Calculated properties

Measurements on unstrained W0.50Ta0.50Se2 (alloy, CdCl2 type, R-3m) find a density of 8.999 g/cm³ (powder, X-ray density). Within rev-vdW-DF2, hexagonal TaWSe4 (P-6m2) ((0001) in-plane biaxial strain of +1%) is found to have a lattice constant a of 3.410 Å, a lattice constant c of 12.92 Å, a density of 8.689 g/cm³, a mean distance to the nearest neighbour of 2.582 Å, a shortest distance from Ta to its first shell of neighbours of 2.598 Å and a longest distance from Ta to its first shell of neighbours of 2.598 Å.
hcp Ru was studied in WC (remark: doubtful), where its density of states at the Fermi level equals 0.798 states/eV per atom.
tetragonal TiCuAl2 (P4/mmm) was studied in EAM (force field) (remark: doubtful: it relaxed to a cell whose proportions differ from the given one's by over 8%), where its elastic constant C44 equals 47.20 GPa, its Poisson's ratio (Hill average) equals 0.303, its longitudinal speed of sound in a polycrystal equals 5.382 km/s, its transverse speed of sound in a polycrystal equals 2.863 km/s and its elastic Debye temperature equals 379.4 K.
When unstrained BiPd (P63/mmc) is measured, the volume is 22.04 Å³/atom (diffraction). hexagonal BiPd (P63/mmc) (uniaxial strain ∥ [1-100]: +2.4%) was studied in PBEsol, where its volume equals 22.2 Å³/atom.
In experiments on LaYO3 (Pnma), the static permittivity is 29 (film, La2O3 and Y2O3 combined 1:1). trigonal LaYO3 (P3m1) (at a pressure of 5 GPa) was studied in PBEsol, where its static permittivity equals 19.3.
Experimentally, unstrained BaTiO3 (R3m) has a volume of 12.83 Å³/atom (diffraction). rhombohedral BaTiO3 (uniaxial strain ∥ [1-100]: -3.6%) was studied in SevenNet-l3i5 (machine-learned potential), where its volume equals 13.4 Å³/atom.
Within LAK, tetragonal ordered Sn0.25Si0.75 (P-4m2) is found to have a shear modulus (Hill average) of 56.39 GPa, a Young's modulus (Hill average) of 136.0 GPa, an elastic constant C11 of 159.8 GPa, an elastic constant C12 of 21.99 GPa and an elastic constant C13 of 48.12 GPa.
TiWO5 (I4mm) (at 20 GPa) was studied in HSEsol, where its calculated band gap equals 2.36 eV.
Within PBEsol, Li2NiAlO4 (C2/m) is found to have a density of states within about 0.2 eV of the Fermi level of 0.256 states/eV per atom, a spin polarisation near the Fermi level of 99.85 % and a largest spin moment on one atom of 0.739 μB.
monoclinic Bi7Br3 (C2/m) (at a pressure of 3 GPa) was studied in PBEsol, where its lattice constant a equals 15.37 Å, its lattice constant b equals 5.762 Å, its lattice constant c equals 7.127 Å, its density equals 9.598 g/cm³, its mean distance to the nearest neighbour equals 2.956 Å and its shortest distance from Br to its first shell of neighbours equals 2.791 Å.
monoclinic ordered GeSe0.25Te0.75 (C2/m) (at a pressure of 2 GPa) was studied in LDA, where its volume equals 23.6 Å³/atom.
A sheet of MgGeSe3 was studied in r2SCAN (remark: doubtful), where its work function equals 6.80 eV.
orthorhombic La2ZnPbSi2 (Imm2) was studied in MACE-MPA-0 (machine-learned potential) (remark: doubtful: it relaxed to a cell whose proportions differ from the given one's by over 8%), where its volume equals 24.9 Å³/atom.
Within PBE+U, trigonal Cs3Cr5O9 (P31m) is found to have a volume of 26.6 Å³/atom.
Within PBE+SOC, cubic perovskite CsPbF3 (uniaxial strain ∥ [001]: +1.5%) is found to have a calculated band gap of 1.65 eV.
rhombohedral Hg2AsI (R3m) was studied in PET-MAD-S 1.6 (machine-learned potential), where its energy of formation equals -0.16 eV/atom.